First-principles data

| formula | space group | case | method | remark | computed band gap [eV] | lab value |
|---|---|---|---|---|---|---|
| As3 Ga3 In1 N1 | Pmm2 | - | PBE | - | 0.0 | - |
| Bi1 Cs2 I6 Na1 | Fm-3m | +1.5% biaxial strain in the (111) plane, other dimensions held | HSE06@PBE | - | 2.9 | - |
| Al1 In3 P4 | P-43m | -1.2% biaxial strain in the (001) plane | PBE0@PBE | - | 2.6 | Al1 In3 P4 (alloy, P63mc): band gap = 2.05 eV (nanostructure, 300 K, cathodoluminescence) |
| Ag2 Hg1 Sr1 | Cmcm | +3.6% uniaxial strain along [001] | BLYP | - | 0.0 | - |
| Al4 In1 | R-3m | - | r2SCAN | - | 0.0 | - |
| germanium dioxide | P3121 | at 6 GPa | HSEsol | - | 5.5 | GeO2 (amorphous) at ambient pressure: optical gap = 5.63 eV |
| Cd1 Mg1 Te2 | P3m1 | -1.5% uniaxial strain along [11-20] | LDA | - | 1.2 | - |
| K1 O6 Sc1 Ti2 | Amm2 | - | PBE | - | 2.5 | - |
| LiZnP | F-43m | - | GW (G0W0 from PBE) | - | 1.8 | band gap = 2.04 eV (direct) |
| Al4 P1 S3 Sb1 | P-6m2 | at 4 GPa | RPBE+D3 | - | 0.0 | - |
| As3 B4 Sb1 | Cm | -1% biaxial strain in the (001) plane | HSE06@PBE | - | 1.3 | - |
| Ge3 N8 Si3 | R3 | -3% biaxial strain in the (0001) plane | PBE0@PBE | - | 5.6 | - |
| O4 Ru1 V1 | Cmmm | at 5 GPa | PBE | - | 0.0 | - |
| InAl2N3 | Cm | - | HSE06@PBE | - | 2.8 | - |
| Cr1 Se4 V1 | Imma | at 2 GPa | HSE06 | doubtful: the run may have ended in a false, metastable or unconverged electronic or spin state | 0.0 | - |
| SnZnO2 | C2/m | - | HSE06 | - | 1.4 | - |
| HZO | P21/c | - | WC | - | 3.6 | - |
| InGa2Al2As5 | I-4m2 | +1% biaxial strain in the (001) plane | PBEsol | - | 0.5 | - |
| Al1 Ga2 In3 P6 | Cm | +2% uniaxial strain along [100] | r2SCAN | - | 1.3 | - |
| Al1 O3 Y1 | P3m1 | - | HSE06@PBE | - | 4.6 | - |
| 1T-LiTiS2 | P-3m1 | - | r2SCAN | - | 0.0 | - |
| sinoite (disilicon dinitride oxide) | - | - | HSE06 | - | 6.6 | - |
| PTaO4 | Cmmm | +1% uniaxial strain along [010] | r2SCAN | - | 0.0 | - |
| MgCd3Zn2Te6 | P3m1 | - | LDA | - | 0.7 | - |